Computed values

r2SCAN+rVV10 predicts that Ag2NiSn (Fm-3m) has a volume per atom of 16.5 Å^3/atom.

PET-OMAD-S (machine-learned potential) predicts that LaYSc2O6 (Cm) has a volume per atom of 13.0 Å^3/atom.

revPBE+D3(BJ) predicts that arsenic telluride (As2Te3) (C2/m) has a volume per atom of 26.8 Å^3/atom. In experiments on it, the volume is 28.47 Å³/atom (diffraction).

LDA predicts that simple cubic bismuth has a volume per atom of 32.8 Å^3/atom. Experiment gives Bi (R-3m) a volume of 35.38 Å³/atom (diffraction).

GGA-PBE gives InGa (Aem2) (+2.4% strain applied along the [001] axis) a volume per atom of 25.6 Å^3/atom.

LDA predicts that TiFeSb (F-43m) has a volume per atom of 16.2 Å^3/atom.

GGA-PBE gives Y2AlGaO6 (R3) a volume per atom of 12.0 Å^3/atom.

r²SCAN gives Mn3Co3Pt2 (P4mm) (+2% equibiaxial strain in (001)) (remark: not the ground state) a volume per atom of 13.6 Å^3/atom.

GGA-PBE predicts that Ti3Sb (Pm-3n) (-2% strain applied along the [110] axis) has a volume per atom of 17.7 Å^3/atom. When unstrained Ti3Sb (Pm-3n) is measured, the volume is 17.76 Å³/atom (diffraction).

EAM (force field) predicts that FeCo (R-3m) has a volume per atom of 11.3 Å^3/atom. Experiment gives FeCo (Pm-3m) a volume of 11.66 Å³/atom (diffraction).

GGA-PBEsol gives SrAl2PbO6 (P4/mmm) (at a pressure of 1.5 GPa) a volume per atom of 10.6 Å^3/atom.

GGA-PBE gives In5P4As (R3m) a volume per atom of 27.1 Å^3/atom.

GGA-PBEsol predicts that Hf2ZrGe2O10 (R3m) has a volume per atom of 10.1 Å^3/atom.

GGA-PBEsol predicts that LaAgSe2 (P2_12_12_1) has a volume per atom of 26.4 Å^3/atom.

GGA-PBE predicts that hcp manganese has a volume per atom of 10.6 Å^3/atom. When Mn (I-43m) is measured, the volume is 12.21 Å³/atom (298 K, diffraction).

GGA-PBEsol gives TaSiC2 (R3m) a volume per atom of 12.2 Å^3/atom.

LDA gives BaSrZr2O6 (Pmm2) a volume per atom of 14.1 Å^3/atom.

PET-OMat-S (machine-learned potential) gives SnPbSi14 (P-42m) a volume per atom of 22.3 Å^3/atom.

PBE+D3(BJ) predicts that WMoS4 (P-6m2) (-3% equibiaxial strain in (0001)) has a volume per atom of 16.5 Å^3/atom.

MACE-MPA-0 (machine-learned potential) gives NaNF6 (Fm-3m) a volume per atom of 13.2 Å^3/atom.

MACE-MPA-0 (machine-learned potential) predicts that Hf2Sn3O10 (Cmmm) has a volume per atom of 12.6 Å^3/atom.

SevenNet-0 (machine-learned potential) predicts that Mn2PdZn (P4/mmm) has a volume per atom of 14.9 Å^3/atom.

PET-MAD-S 1.6 (machine-learned potential) gives stishovite (SiO2) (P42/mnm) a volume per atom of 7.8 Å^3/atom. In the lab, it shows a volume of 7.77 Å³/atom (diffraction).

MACE-MPA-0 (machine-learned potential) predicts that Li8WO6 (R-3) has a volume per atom of 9.1 Å^3/atom.

PBE+D3(BJ) gives Sn2S3Se (Cm) a volume per atom of 23.2 Å^3/atom.

LDA gives CuBiSbCl (P3m1) (at a pressure of 1 GPa) a volume per atom of 27.6 Å^3/atom.

GGA-PBEsol gives AlGa2P3 (I-4m2) a volume per atom of 20.2 Å^3/atom.

PET-OMat-S (machine-learned potential) predicts that In2GaSb3 (P3m1) has a volume per atom of 34.4 Å^3/atom.

r²SCAN gives manganese bismuth (MnBi) (P6_3/mmc) a volume per atom of 24.4 Å^3/atom. When it is measured, the volume is 24.50 Å³/atom (diffraction).

PET-OMat-S (machine-learned potential) predicts that marcasite-type iron diselenide (Pnnm) has a volume per atom of 16.6 Å^3/atom. In the lab, FeSe2 (Pnnm) shows a volume of 16.52 Å³/atom (198 K, diffraction).

SevenNet-0 (machine-learned potential) predicts that ZrTi3O8 (Pm) has a volume per atom of 18.2 Å^3/atom.

LDA predicts that Ge2SiN4 (P21/m) has a volume per atom of 11.5 Å^3/atom.